Volume, by material and method

Li2B2O4(OH)4 (P21/c)
- calculated, r2SCAN+rVV10: 8.32 Å³/atom
- expt.: 8.73 Å³/atom (diffraction)

KGdP4O12 (C2/c)
- calculated, DFT (r2SCAN): 13.26 Å³/atom
- expt.: 13.38 Å³/atom (diffraction)

orthorhombic PdSe2 (Pbca)
- calculated, PBE0: 24.81 Å³/atom
- calculated, DFT-PBEsol: 19.4 Å³/atom
- calculated, DFT-PBE: 24.87 Å³/atom
- calculated, hybrid DFT (HSE06): 25.03 Å³/atom
- calculated, DFT (r2SCAN): 23.09 Å³/atom
- expt.: 21.20 Å³/atom (diffraction)

alarsite (AlAsO4)
- calculated, DFT-PBEsol: 13.9 Å³/atom
- calculated, DFT-PBE: 14.58 Å³/atom
- calculated, rSCAN: 13.72 Å³/atom
- calculated, DFT (r2SCAN): 13.77 Å³/atom
- calculated, SevenNet-l3i5 (machine-learned potential): 14.5 Å³/atom
- expt.: 13.61 Å³/atom (173 K, diffraction)
- expt.: 13.68 Å³/atom (diffraction)
- expt.: 13.63 Å³/atom (293 K, diffraction)
- expt.: 13.66 Å³/atom (diffraction)

KBa2P5O15 (Pc)
- calculated, DFT (r2SCAN): 14.91 Å³/atom
- expt.: 14.83 Å³/atom (diffraction)

C18H20 (P-1)
- calculated, r2SCAN+rVV10: 8.48 Å³/atom
- expt.: 9.22 Å³/atom (291 K, diffraction)

AgFe3(SO4)2(OH)6 (R-3m)
- calculated, r2SCAN+U: 9.92 Å³/atom
- expt.: 9.84 Å³/atom (183 K, diffraction)

C10H6O4 (Fdd2)
- calculated, r2SCAN+rVV10: 9.69 Å³/atom
- expt.: 10.73 Å³/atom (293 K, diffraction)